First-principles data

RuO2, atomically thin sheet | MACE-MPA-0 (machine-learned potential) | formation energy -0.90 eV/atom
Bi2Te3 (R-3m), +2% biaxial strain in the (0001) plane | GFN1-xTB (tight binding) | volume 30.6 Å³/atom; vs experiment: unstrained Bi2Te3 (R-3m): volume = 33.87 Å³/atom (diffraction)
SnSrLi2S4 (I-42m), -1.2% axial strain in the [100] direction | PBE | calculated band gap 2.48 eV; vs experiment: unstrained SnSrLi2S4 (I-42m): band gap = 3.1 eV (powder, optical absorption edge)
AlIn2As3 (C222) | r2SCAN (remark: doubtful: it includes the strain energy of another functional's geometry) | formation energy -0.46 eV/atom
CrTeO6 (P4mm), under 5 GPa | PBEsol (remark: doubtful) | density of states within about 0.2 eV of the Fermi level 0.117 states/eV per atom
Sn2Si4C3Ge3 (P3m1) | rev-vdW-DF2 | lattice constant c 21.24 Å | density 4.812 g/cm³ | mean distance to the nearest neighbour 2.168 Å
MoWN2 (P3m1), -1% biaxial strain parallel to (0001) | PBE | strain normal to the (0001) plane 0.604 %
K2NaAlF6 (Fm-3m), +2% biaxial strain in the (110) plane | PBEsol | static dielectric constant 8.0
HfZrCN (P3m1), -2.4% uniaxial strain along [1-100] | PBEsol | density of states within about 0.2 eV of the Fermi level 0.307 states/eV per atom | mean Fermi velocity 5.232 10⁵ m/s | energy relative to the unstrained cell 9.445 meV/atom | uniaxial stress, positive in tension -10.27 GPa
Zn4MgO5 (R3m) | PBEsol0 | calculated band gap 3.31 eV; vs experiment: Zn0.8Mg0.2O (alloy, wurtzite, P63mc): optical gap = 3.75 eV (film, 300 K, nominal composition, Mg fraction 0.1725 by EDX, Tauc plot of absorption)
TiSi2C3 (I-4m2) | LDA | bulk modulus 209 GPa
SnTiPb2O6 (P4/mmm) | PBE (remark: doubtful) | hole mass (harmonic mean over directions) 1.408 m_e
Al2CuPt (P-3m1) | PET-OMAD-S (machine-learned potential) | elastic constant C11 96.21 GPa | elastic constant C12 116.1 GPa | elastic constant C13 85.96 GPa | elastic constant C33 238.4 GPa | elastic constant C44 50.77 GPa
AgH (P63mc) | PBEsol | shear modulus (Hill average) 24.00 GPa | Young's modulus (Hill average) 66.42 GPa | elastic constant C11 127.1 GPa | elastic constant C12 81.31 GPa | elastic constant C13 76.56 GPa
Sc2BN3 (C2/m) | LDA | mean distance from the B site to its 6 nearest neighbours 1.940 Å
HfF2I2 (P2/m), same cell size and shape as HfF2Br2 | optB88-vdW | calculated band gap 1.39 eV